At the PET-OMat-S (machine-learned potential) level, In2Te3 (space group No. 109) shows a V/N of 44.1 A^3/atom. In the lab, In2Te3 (F-43m) shows a volume of 35.18 Å³/atom (diffraction).
At the PET-OMAD-S+D3(BJ) (machine-learned potential) level, Bi2S2Se (space group No. 58) shows a V/N of 27.6 A^3/atom.
According to PBEsol, NiAuAgSn2 (space group No. 156) has a V/N of 18.9 A^3/atom.
According to rev-vdW-DF2, ordered Al0.25Ga0.75Te0.75Se0.25 (space group No. 8) ((001) plane strained biaxially by -0.5%) has a V/N of 29.1 A^3/atom.
According to r2SCAN0, MoGe2 (space group No. 180) ((0001) plane strained biaxially by +1.5%) has a V/N of 14.9 A^3/atom. In the lab, unstrained MoGe2 (Pnma) shows a volume of 15.65 Å³/atom (diffraction).
At the PBEsol level, Ga2Al2NAs3 (space group No. 115) ((001) plane strained biaxially by +1.5%) shows a V/N of 19.7 A^3/atom.
At the r2SCAN+D3(BJ) level, Mo3Pt5 (space group No. 123) shows a V/N of 15.0 A^3/atom.
At the rev-vdW-DF2 level, ZnSeO4 (space group No. 88) ([100] axis strained uniaxially by +1.5%) shows a V/N of 12.1 A^3/atom.
At the LDA level, U2Fe2Ga (space group P4/mbm) shows a V/N of 15.5 A^3/atom.
At the PBEsol level, AlVO4 (space group Cmcm) shows a V/N of 10.8 A^3/atom.
At the PET-OMat-S (machine-learned potential) level, In5AlP2As4 (space group No. 99) ([110] axis strained uniaxially by -2%) shows a V/N of 22.6 A^3/atom.
At the rVV10 level, C6H4FNO (space group No. 4) shows a V/N of 9.9 A^3/atom.
At the WC level, wolframite-type InTaO4 shows a V/N of 12.2 A^3/atom. In experiments on it, the volume is 11.98 Å³/atom (diffraction).
At the rev-vdW-DF2 level, PdHF6 (space group No. 12) ((001) plane strained biaxially by +0.75%) shows a V/N of 12.1 A^3/atom.
At the PBEsol level, Ti2Ta2Nb2C3 (space group No. 12) ([100] axis strained uniaxially by -1.5%) shows a V/N of 13.4 A^3/atom.
At the rMS-RPBEl level, V2Ir (space group No. 139) shows a V/N of 13.4 A^3/atom.
According to r2SCAN, Mn2Ru3Zn (space group No. 164) (remark: doubtful) has a V/N of 13.4 A^3/atom.
According to PBEsol, huanzalaite (MgWO4) ([100] axis strained uniaxially by +1.5%) has a V/N of 11.0 A^3/atom. In experiments on unstrained MgWO4 (P2/c), the volume is 10.98 Å³/atom (diffraction).
According to LDA, PdPtSi2 (space group No. 99) has a V/N of 13.9 A^3/atom.
According to GFN1-xTB (tight binding), Ti4SiC5 (space group No. 160) (remark: doubtful: it relaxed to a cell whose proportions differ from the given one's by over 8%) has a V/N of 11.0 A^3/atom.
According to PBEsol, Pd2PtHg2O8 (space group No. 12) has a V/N of 13.0 A^3/atom.
At the sX-LDA level, HfTa3 (space group No. 225) shows a V/N of 17.8 A^3/atom.
At the PET-OMat-S (machine-learned potential) level, Co5Pd4Ni (space group P3m1) (+2% uniaxial strain along [1-100]) shows a V/N of 13.0 A^3/atom.
According to PET-OMat-S (machine-learned potential), Ta2Ru5Co (space group No. 123) ((100) plane strained biaxially by +3%) has a V/N of 14.7 A^3/atom.
At the r2SCAN level, InTlF6 (space group No. 148) shows a V/N of 15.0 A^3/atom.
At the CHGNet 0.3.0 (machine-learned potential) level, Sc2MnCuSi4 (space group No. 38) shows a V/N of 14.6 A^3/atom.
According to r2SCAN, CsNiO2 (space group No. 63) (non-spin-polarized) has a V/N of 21.8 A^3/atom.
At the LDA level, Mg2Cr2O7 (space group C2/m) (spins parallel) shows a V/N of 11.4 A^3/atom.
According to PBEsol, ZrMn2Cu3 (space group No. 123) has a V/N of 13.7 A^3/atom.
At the GFN1-xTB (tight binding) level, ordered Ga0.8Al0.2As (space group No. 82) shows a V/N of 23.5 A^3/atom.
According to PBEsol, Co2FePtNi4Pd4 (space group No. 1) has a V/N of 12.5 A^3/atom.
According to PBEsol+D3(BJ), C4H5N3O2 (space group No. 1) (pressurized to 6 GPa) has a V/N of 7.4 A^3/atom. In experiments on C4H5N3O2 (P1) at ambient pressure, the volume is 9.69 Å³/atom (105 K, diffraction).